Task: estimate the r2SCAN result for the zinc-blende FeN (110) surface in F-43m, No. 216 (7.5 Å film).
Answer: calculated band gap 0.00 eV

Task: estimate the r2SCAN result for Ga3AlIn2N6 in P31m.
Answer: calculated band gap 1.65 eV

Q: What does PBE give for the GaAlPSb (11-20) surface in R3m, No. 160 (4.1 Å film)?
A: The calculated band gap is 1.71 eV.

Task: estimate the PBEsol result for Pb8SeS3Te4 in I4/mmm.
Answer: calculated band gap 0.00 eV

Q: What does HSEsol give for PbCdSeTe in R3m, No. 160 (remark: doubtful: the step to a band edge, which was taken from another method's bands, may not hold here)?
A: The calculated band gap is 0.44 eV.

Task: estimate the HSE06@PBE result for an atomically thin sheet of Cd2ZnCl6 in C2/m, No. 12 (1 layer).
Answer: calculated band gap 5.39 eV

Q: What does LDA give for an atomically thin sheet of BN in P-6m2, No. 187 (3 layers)?
A: The calculated band gap is 4.28 eV.
When BN (P-6m2) is measured, the optical gap is 5.83 eV (film, 1 layer, UV-vis absorption).

Task: estimate the optB88-vdW result for the IrPtSi2 (010) surface in Pmc2_1, No. 26 (12.0 Å film).
Answer: calculated band gap 0.00 eV